Simulation summary

formula; space group; system; functional; calculated band-gap energy [eV]; experimental value
Na2SiSe3; Cmc2_1, orthorhombic; -; hybrid DFT (HSE06); 3.18; -
Rb3SbTe4; I-43m; -; DSH; 2.02; -
Ba4As2O; I4mm, tetragonal; -; DFT (LDA); 0.62; -
1T-PtS2; -; +2% biaxial strain in the (10-10) plane; DFT (LDA); 0.00; unstrained PtS2 (P-3m1): band gap 0.7 eV (powder, quoted from Hulliger)
ScHSSe; Cmc2_1, orthorhombic; -; HSEsol; 1.83; -
WMn2Al; P4/mmm, tetragonal; on the lattice of WMn2In; DFT (LDA); 0.00; -
Li2MgI4; Cmmm, orthorhombic; -; r2SCAN0; 5.33; -
Ba3FeSn2O9; P-3m1; -; LAK; 0.00; -
C2HBr5; Pnma; at 1.5 GPa; HSE06+D3(BJ); 4.01; -
V3B4; Immm, orthorhombic; -1.5% uniaxial strain along [001]; PBEsol+DMFT; 0.00; -
Cs2AgBiBr6; Fm-3m; +2.4% biaxial strain in the (001) plane, other dimensions held; HSE06@PBE; 2.04; unstrained Cs2AgBiBr6 (double perovskite, Fm-3m): band gap 2.19 eV
phenanthrene (C14H10); -; at 3 GPa; r2SCAN+D3(BJ); 2.71; -
SnSe; I4/m, tetragonal; -0.8% biaxial strain in the (001) plane; hybrid DFT (HSE06); 1.58; unstrained SnSe (Pnma): band gap 0.9 eV (approximate)
ordered Mg0.75Cd0.25S; P-43m, cubic; -; GW (G₀W₀@HSE06); 4.61; -
Ga3AlN2As2; Pm; -2% biaxial strain in the (001) plane; DFT (r2SCAN); 0.00; -
IrCu; I4_1/amd, tetragonal; -; hybrid DFT (HSE06); 0.00; -